DFT results

compound & symmetry & system & theory & remark & result & measured \\
\hline
orthorhombic GeSi2C2Sn & No. 44 & - & LAK & - & density of states within about 0.2 eV of the Fermi level 0.264 states/eV per atom & - \\
orthorhombic TiVSi4 & No. 22 & - & PBEsol & - & volume 13.1 Å³/atom & - \\
RbOH & P21/m & +1.5% biaxial strain in the (010) plane & LDA & - & hole mass (harmonic mean over directions) 1.661 m_e; energy relative to the unstrained cell 0.883 meV/atom; mean in-plane stress, positive in tension 0.787 GPa & - \\
B2 TiRu & - & - & revPBE & - & elastic constant C44 87.67 GPa; Poisson's ratio (Hill average) 0.279; longitudinal speed of sound in a polycrystal 6.518 km/s; transverse speed of sound in a polycrystal 3.610 km/s; elastic Debye temperature 486.4 K & - \\
trigonal In2AlN3 & No. 164 & - & WC & - & hole mass (harmonic mean over directions) 0.637 m_e & - \\
KNiZrF7 & Cmcm & - & PBE+U & - & formation energy -3.40 eV/atom & - \\
orthorhombic HfZr3Se8 & No. 38 & - & r²SCAN & - & volume 24.0 Å³/atom & - \\
monoclinic GeSiO4 & No. 14 & +1% uniaxial strain along [010] & PBEsol & - & volume 8.7 Å³/atom & - \\
cubic SnAsO3 & No. 225 & - & AM05 & - & computed band gap 0.55 eV & - \\
tetragonal GeSn2 & No. 119 & - & LDA & without LO-TO splitting & highest zone-center phonon 226 cm-1 & - \\
monoclinic Sb4S3Se3 & No. 10 & - & PET-OMAD-S+D3(BJ) (machine-learned potential) & without LO-TO splitting & highest zone-center phonon 270 cm-1 & - \\
trigonal Ge2Pb9C & No. 156 & - & PET-MAD-S 1.6 (machine-learned potential) & - & formation energy 0.53 eV/atom & - \\
wurtzite SiGe & P63mc & +2% uniaxial strain along [1-100] & LDA & without LO-TO splitting & highest zone-center phonon 411 cm-1 & Si0.5Ge0.5 (diamond-type random alloy, Fd-3m): highest zone-centre phonon = 490 cm⁻¹ (film, 300 K, Raman scattering) \\
SnGeF8 & C2/m & - & PBE+D3(BJ) & without LO-TO splitting & highest zone-center phonon 758 cm-1 & - \\
Li8S3O & Pm-3m & - & r²SCAN & - & hole mass (harmonic mean over directions) 0.811 m_e & - \\
orthorhombic YSc2InN4 & No. 47 & - & vdW-DF & - & electron effective mass 0.31 m_e & - \\
trigonal In2Ga2SSe3 & No. 156 & - & HSE06 & - & computed band gap 1.18 eV & - \\
monoclinic Sc2GeHfO7 & No. 8 & - & r²SCAN & - & density 5.060 g/cm³; mean distance to the nearest neighbour 1.876 Å; lattice constant a 6.602 Å; lattice constant b 8.788 Å; lattice constant c 5.233 Å; β of the conventional cell 101.7 ° & - \\
orthorhombic Sr3HfF10 & No. 47 & - & AM05 & doubtful & hole mass (harmonic mean over directions) 2.748 m_e & - \\
cubic Ni4TiGeO8 & No. 216 & +1.5% biaxial strain in the (111) plane & PBEsol & - & largest spin moment on one atom 1.521 μB; energy relative to the unstrained cell 3.912 meV/atom; mean in-plane stress, positive in tension 4.259 GPa & - \\
WMoB4 & R-3m & +1.5% biaxial strain in the (10-10) plane & PBEsol & - & lattice constant a 2.993 Å; lattice constant c 42.34 Å; density 9.690 g/cm³; mean distance to the nearest neighbour 1.934 Å; shortest distance from W to its first shell of neighbours 2.228 Å; longest distance from W to its first shell of neighbours 2.406 Å & - \\
trigonal YLuAl2O6 & No. 164 & +3.6% uniaxial strain along [0001] & r²SCAN & - & hole mass (harmonic mean over directions) 1.321 m_e; energy relative to the unstrained cell 8.017 meV/atom; uniaxial stress, positive in tension 6.442 GPa & - \\
tetragonal Li4BN2Cl & No. 123 & - & PBEsol & - & volume 17.1 Å³/atom & - \\
rhombohedral Cd5SeTe4 & No. 160 & -1.6% biaxial strain in the (0001) plane & PBEsol & - & energy relative to the unstrained cell 4.360 meV/atom; mean in-plane stress, positive in tension -1.222 GPa & - \\
trigonal In3P2As & No. 156 & -0.5% biaxial strain in the (0001) plane & PBEsol+D3(BJ) & doubtful: the gap is so narrow that the bands may be crossed or inverted & computed smallest direct gap 0.105 eV & - \\
WFe & Cmmm & -2.4% biaxial strain in the (001) plane & r²SCAN & - & density of states within about 0.4 eV of the Fermi level 0.639 states/eV per atom; largest spin moment on one atom 2.380 μB & - \\
orthorhombic In7N2P3As2 & No. 44 & - & PBEsol & - & volume 22.9 Å³/atom & - \\
monoclinic IrPt3Ge2Si2 & No. 6 & +2% biaxial strain in the (001) plane & PBE & - & longest distance from Pt to its first shell of neighbours 3.156 Å; strain normal to the (001) plane -1.923 % & - \\
NbWTe4 & - & nanosheet & r²SCAN & - & work function 5.06 eV & - \\
C14 Laves phase TiFe2 & P63/mmc & - & MACE-MPA-0 (machine-learned potential) & - & volume 12.9 Å³/atom & volume = 13.00 Å³/atom (diffraction) \\
Ta2V3Si & P63/mmc & - & LAK & - & density of states within about 0.4 eV of the Fermi level 0.966 states/eV per atom & - \\
orthorhombic Cs2SnPbBr3Cl3 & No. 47 & - & r²SCAN & - & electron effective mass 0.17 m_e & - \\